| compound | symmetry | system | functional | calculated band gap [eV] | measured |
|---|---|---|---|---|---|
| Al3B5N8 | Pmm2, orthorhombic | external pressure of 6 GPa | HSE06@PBE | 4.85 | - |
| GeSiO4 | Cmmm, orthorhombic | under uniaxial strain of +1% in the [100] direction | WC | 3.07 | - |
| AlGa4InP6 | Cm, monoclinic | - | HSE06@PBE | 2.11 | - |
| Cd2PH | P-6m2, hexagonal | external pressure of 6 GPa | DFT-HSE06 | 0.55 | - |
| Pt3S2Se4 | P-3m1 | -0.75% uniaxial strain along [11-20] | optB88-vdW | 0.00 | - |
| WMoCaSrO8 | I-4, tetragonal | +1% (001) biaxial strain | HSE06@PBE | 5.52 | - |
| InYN2 | P4/mmm, tetragonal | +2% (001) biaxial strain | DFT-PBEsol | 0.00 | - |
| orthorhombic NiGe | - | (100) plane strained biaxially by -2.4%, remaining dimensions unchanged | DFT-PBE | 0.00 | - |
| WSeTe | P63mc | -1% uniaxial strain along [11-20] | DFT (LDA) | 0.66 | - |
| NbTaK6O16 | C2, monoclinic | - | HSE06@PBE | 5.21 | - |
| InB2P3 | R3 | +2% biaxial strain in the (11-20) plane, other dimensions held | HSE06@PBE | 1.09 | - |
| Ca2TiSnO6 | R3m | - | DFT-HSE06 | 4.60 | - |
| ErNbO4 | Cmmm | - | DFT-PBE | 0.67 | - |
| Co2RuPdSi8 | Pmm2 | - | DFT-PBE | 0.00 | - |
| MgSiAs2 | R-3m, rhombohedral | - | PW91 | 0.00 | MgSiAs2 (I-42d): band gap 1.83 eV |
| In3GaSbBi3 | Pmm2 | +1% uniaxial strain along [100] | vdW-DF-C09 | 0.00 | - |
| SnHfBa4O8 | C2/m, monoclinic | - | HSE06@PBE | 5.04 | - |
| AlTaO4 | I-4m2 | on the lattice of ScTaO4 | DFT-PBEsol | 2.43 | - |
| In2SbAlAs4 | P3m1, trigonal | - | DFT-HSE06 | 0.00 | - |
| TiNbSi4 | Amm2, orthorhombic | with the lattice vectors of HfTiSi4 | AM05 | 0.00 | - |
| SnGe | P63mc, hexagonal | +1.6% strain along [11-20], no Poisson relaxation | DFT-r2SCAN | 0.00 | - |
| ZnMgSe2 | P3m1, trigonal | - | LDA (VWN) | 1.46 | - |
| SnCd2MgO4 | Amm2, orthorhombic | under uniaxial strain of +1% in the [010] direction | HSE06@PBE | 1.21 | - |
| SnTi2Pb3O9 | P4mm, tetragonal | (001) plane strained biaxially by +1.5%, remaining dimensions unchanged | DFT-HSE06 | 2.93 | - |